Computed values

Crystal, Symmetry, Method, Remark, Result, observed
Rb2CuTi2F12, P21, r2SCAN+U, -, computed least direct gap 1.56 eV, -
manganese disulfide, Pa-3, PBE, -, largest atomic moment 1.05 μB; magnetisation 0.28 T; size of the spin polarisation at Fermi level 86 %; lead of parallel spins over the best other order 6 meV per magnetic atom, "MnS2 (pyrite, Pa-3): ordered moment = 5 μB (for Mn)"
Sr2RhSi3, P6/mmm, r2SCAN, -, computed band gap 0.00 eV, -
Sr6NiZn3, Immm, r2SCAN, -, density 3.85 g/cm³; cohesive energy 2.05 eV/atom; states at Fermi level 0.84 per eV per atom, -
Sr2IrSi7, P4mm, "the learned potential PET-MAD, at its own relaxed structure and not DFT's", -, volume by a learned potential 18.53 Å³ per atom; formation energy by a learned potential -0.350 eV per atom; energy above rivals by a learned potential 108 meV per atom, -
Fe(OH)2, P21, r2SCAN+U+rVV10, -, computed band gap 2.45 eV, -
TiNbRu2, P4/mmm, PBE, -, shear modulus 71 GPa; Young's modulus 193 GPa, -
CsTl4Br5, P4/mmm, "HSE06, on r2SCAN+rVV10's cells", -, HSE06 gap's slope with pressure -101.1 meV per GPa, -
Tl2PdI4Br2, Pc, r2SCAN+rVV10, -, magnetic moment 0.00 μB per atom, -
AgZn2InS4, I-4, r2SCAN+rVV10, -, density 4.63 g/cm³; energy above competing phases 11 meV/atom; cohesive energy 3.44 eV/atom, -
NaV2F6, P4/nbm, r2SCAN+U, the magnetic order is undecided, magnetic moment 0.56 μB per atom, -
CrNiRh, P2/m, r2SCAN, -, volume 12.6 Å³ per atom, -
Na2LiAlF6, P21/c, PBE, -, density 2.92 g/cm³; energy above competing phases 14 meV/atom; cohesive energy 4.57 eV/atom, -
rock-salt EuTe, Fm-3m, r2SCAN, -, formation energy -1.97 eV per atom, "formation enthalpy = -389.9 kJ/mol, or -2.021 eV/atom"
CdCl2-type cobalt dichloride, R-3m, r2SCAN+rVV10, -, density 3.51 g/cm³; energy above competing phases -230 meV/atom; cohesive energy 3.61 eV/atom, "density = 3.356 g/cm³ (hexagonal, 298 K), cohesive energy = 3.47 eV per atom"
AgHg2Xe2I5, Cm, r2SCAN+D4, -, formation energy -0.27 eV per atom, -
K5IO6, Cm, r2SCAN, -, volume 17.1 Å³ per atom, -
Cs5SbS4, P1, r2SCAN+rVV10, -, density 3.46 g/cm³; cohesive energy 3.03 eV/atom, -
lithium fluorosulfonate, P1, r2SCAN, -, shear modulus 3.8 GPa; Young's modulus 9 GPa, -
RuOF2, Cmc21, r2SCAN+rVV10, -, largest atomic moment 0.94 μB; magnetisation 0.00 T; lead of parallel spins over the best other order -162 meV per magnetic atom, -
Rb2CuFeCl6, P-3m1, r2SCAN+rVV10, -, volume 24.3 Å³ per atom, -
bismuth oxysulfide, I4/mmm, r2SCAN, -, formation energy -1.04 eV per atom, -
FeO, I-4m2, r2SCAN+U, -, magnetic moment 0.00 μB per atom, -
EuB3O6, C2/c, the free ion's multiplets, -, free f ion's effective moment at 300 K 3.1 μB, -
BiXeBr3, Fd-3m, r2SCAN+rVV10, -, magnetic moment 0.00 μB per atom, -
NiTiS3, C2/m, r2SCAN, -, largest atomic moment 1.24 μB; magnetisation 0.00 T; size of the spin polarisation at Fermi level 0.0 %, -
Ba2SrWO6, P21/c, r2SCAN, -, density 6.73 g/cm³; energy above competing phases -39 meV/atom; cohesive energy 6.08 eV/atom, -
Li4Ti3O8, C2, r2SCAN+U, -, volume 9.4 Å³ per atom, -
ordered K0.25Na0.75MgF3, Im-3, r2SCAN, -, magnetic moment 0.00 μB per atom, -
sodium niobium oxide, Pnma, PBE, -, magnetic moment 0.00 μB per atom, -
ordered In0.75Ga0.25P, I-42m, HSE06, -, computed least direct gap 1.61 eV, "In0.75Ga0.25P (P63mc): band gap = 1.6 eV (nanostructure, 10 K, photoluminescence assigned to band-to-band emission)"
RbRuF6, R-3, r2SCAN+rVV10, -, magnetic moment 0.00 μB per atom, -